Simulation summary

Formula & Symmetry & System & lab value & Method & Remark & Result \\
\hline
ScInAl$_2$N$_4$ & Pm, monoclinic & - & - & PET-OMat-S (machine-learned potential) & - & shear modulus (Hill average) 70.68 GPa; Young's modulus (Hill average) 183.5 GPa; Poisson's ratio (Hill average) 0.298; longitudinal speed of sound in a polycrystal 7.527 km/s; transverse speed of sound in a polycrystal 4.039 km/s; elastic Debye temperature 572.2 K \\
Ga$_7$PAs$_6$ & R3m, rhombohedral & -2.4% biaxial strain in the (0001) plane & - & PBE & - & hole mass (harmonic mean over directions) 0.085 m_e; energy relative to the unstrained cell 13.67 meV/atom; mean in-plane stress, positive in tension -3.961 GPa \\
Pb2SnTiO6 & P4/mmm & - & - & PBEsol & - & density 8.773 g/cm³; mean distance to the nearest neighbour 2.131 Å; lattice constant a 4.010 Å; lattice constant c 7.967 Å; mean distance from the Sn site to its 6 nearest neighbours 2.026 Å \\
InS & P6$_3$/mmc, hexagonal & on the lattice of InSe & - & PET-OMat-S+D3(BJ) (machine-learned potential) & - & bulk modulus 12 GPa \\
CdFe2O4 & I41/amd & +3% shear strain between [110] and [001] & - & r²SCAN & - & mean distance to the nearest neighbour 2.047 Å; shortest distance from O to its first shell of neighbours 2.026 Å; longest distance from O to its first shell of neighbours 2.160 Å \\
CoPd & R-3m & +1.5% biaxial strain in the (10-10) plane & unstrained CoPd (alloy, Fm-3m): saturation moment per atom 1.165 μB (magnetic induction) & WC & - & net magnetic moment 1.09 μB/atom \\
V$_2$TaNbO$_8$ & C222, orthorhombic & -1.5% biaxial strain in the (001) plane & - & PBE & - & net magnetic moment 0.32 μB/atom \\
VCl$_3$ & - & freestanding sheet, +2.4% biaxial strain in its plane & - & LDA & - & net magnetic moment 0.50 μB/atom \\
Sb$_2$Se$_2$Te & R$\bar{3}$m, rhombohedral & - & Sb2Se2Te (R3m): volume 28.79 Å³/atom (diffraction) & PBE+D3(BJ) & - & volume 27.9 Å³/atom \\
Al$_4$Se$_3$S & P3m1, trigonal & - & - & PBE+D3(BJ) & - & formation energy -0.71 eV/atom \\
TiIr$_2$PtSi$_4$ & Pm, monoclinic & -2% uniaxial strain along [010] & - & r²SCAN & - & lattice constant a 5.776 Å; lattice constant b 3.610 Å; lattice constant c 6.068 Å; density 10.08 g/cm³; mean distance to the nearest neighbour 2.414 Å; shortest distance from Ti to its first shell of neighbours 2.584 Å \\
FePtNi$_2$ & P3m1, trigonal & - & - & r²SCAN & - & net magnetic moment 1.20 μB/atom \\
NaY$_2$FeO$_6$ & R$\bar{3}$, rhombohedral & - & - & PBE0 & - & theoretical band gap 3.54 eV \\
WSeTe & - & freestanding sheet, -0.5% uniaxial strain along a shortest lattice vector & - & PET-MAD-S 1.6 (machine-learned potential) & - & energy relative to the unstrained cell 0.207 meV/atom; uniaxial stress, positive in tension -0.392 N/m \\
PbMgSSe & Pmm2 & - & - & r²SCAN & doubtful & hole mass (harmonic mean over directions) 0.641 m_e \\
Hf$_3$TiAl$_2$C$_2$ & P$\bar{3}$m1, trigonal & P-3m1 order with 0% unlike pairs & - & r2SCAN+rVV10 & doubtful: it includes the strain energy of another functional's geometry & energy relative to the P3m1 order 1.362 meV/atom \\
SnSiO$_4$ & P2, monoclinic & - & - & HSE06@PBE & - & theoretical smallest direct gap 4.009 eV \\
Ca4PTaS8 & C2/m & - & - & SevenNet-l3i5 (machine-learned potential) & without LO-TO splitting & highest zone-center phonon frequency 379 cm-1 \\
TaCrN$_2$ & P4/mmm, tetragonal & +1.5% biaxial strain in the (001) plane & - & LDA & - & net magnetic moment 0.56 μB/atom \\
MgZnO$_2$ & P$\bar{4}$m2, tetragonal & - & Mg0.5Zn0.5O (alloy): band gap 4.5 eV (film) & PBE & - & theoretical band gap 1.85 eV \\
Au$_2$ClBr & Amm2, orthorhombic & - & - & PBEsol & - & volume 20.8 Å³/atom \\
K$_4$ZnP$_2$ & R$\bar{3}$m, rhombohedral & - & highest zone-centre phonon 415 cm⁻¹ (powder, far-infrared absorption) & PET-OMat-S (machine-learned potential) & without LO-TO splitting & highest zone-center phonon frequency 399 cm-1 \\
ScTaInC & P$\bar{6}$m2, hexagonal & P-6m2 order with 33% unlike pairs & - & SCAN & - & density of states within about 0.4 eV of the Fermi level 0.324 states/eV per atom \\
Co2PtRh & Cmmm & - & - & PET-OMat-S (machine-learned potential) & without LO-TO splitting & highest zone-center phonon frequency 244 cm-1 \\